Calculated properties

According to PBE, RuCuAl (No. 216) (under biaxial strain of +3% in the (111) plane) (remark: without LO-TO splitting) has a maximum zone-center phonon frequency (no LO-TO splitting) of 271 cm-1.
According to SevenNet-0 (machine-learned potential), MgAg2SiS4 (I-4) (remark: without LO-TO splitting) has a maximum zone-center phonon frequency (no LO-TO splitting) of 437 cm-1.
According to PET-OMAD-S (machine-learned potential), Y2ScGaN4 (No. 99) (with the lattice vectors of Y2ScInN4) (remark: without LO-TO splitting) has a maximum zone-center phonon frequency (no LO-TO splitting) of 664 cm-1.
At the MACE-MPA-0 (machine-learned potential) level, FeNi2TeO6 (No. 146) (remark: without LO-TO splitting) shows a maximum zone-center phonon frequency (no LO-TO splitting) of 654 cm-1.
At the GFN1-xTB (tight binding) level, cubic BAs (F-43m) (+1.12% shear strain between [001] and [110]) (remark: without LO-TO splitting) shows a maximum zone-center phonon frequency (no LO-TO splitting) of 709 cm-1. As measured, unstrained BAs (zinc blende, F-43m) has a highest zone-centre phonon of 698 cm⁻¹ (single crystal, 294 K, Raman spectroscopy).
At the LDA level, a two-dimensional crystal of tin monosulfide (SnS) (+1.6% uniaxial strain along the shortest lattice vector) (remark: without LO-TO splitting) shows a maximum zone-center phonon frequency (no LO-TO splitting) of 299 cm-1.
According to EAM (force field), Au2Ag3Pd3 (P4mm) (remark: without LO-TO splitting) has a maximum zone-center phonon frequency (no LO-TO splitting) of 182 cm-1.
According to LAK, a two-dimensional crystal of boron nitride (BN) (remark: without LO-TO splitting) has a maximum zone-center phonon frequency (no LO-TO splitting) of 1372 cm-1.